Task: estimate the MACE-MPA-0+D3(BJ) (machine-learned potential) result for MnReS4 (P-1, No. 2).
Answer: volume 17.5 Å³/atom

Q: What does DFT-PBE give for YSc6N7 (C2/m, No. 12) ((010) biaxial strain, ε = -2%)?
A: The volume is 11.6 Å³/atom.

Task: estimate the DFT-PBE result for ZnCdSn2O6 (R3, No. 146) (under uniaxial strain of +1.2% in the [0001] direction).
Answer: volume 12.8 Å³/atom

Task: estimate the DFT-r2SCAN result for fcc Co.
Answer: volume 10.8 Å³/atom
Experiment gives Co (Fm-3m) a volume of 11.13 Å³/atom (291 K, diffraction).

Task: estimate the CHGNet 0.3.0 (machine-learned potential) result for NiAs-type FeTe.
Answer: volume 18.4 Å³/atom
As measured, it has a volume of 17.67 Å³/atom (diffraction).

Q: What does SevenNet-l3i5 (machine-learned potential) give for Sc2Fe17C3 (R-3m, No. 166) (under uniaxial strain of +1.2% in the [0001] direction)?
A: The volume is 11.7 Å³/atom.

Q: What does DFT-PBEsol give for BaCaHf2O6 (P4/mmm, No. 123)?
A: The volume is 13.9 Å³/atom.

Task: estimate the DFT-PBEsol result for ZrAgZnC2 (I-4m2, No. 119) ((001) biaxial strain, ε = -1.6%).
Answer: volume 18.2 Å³/atom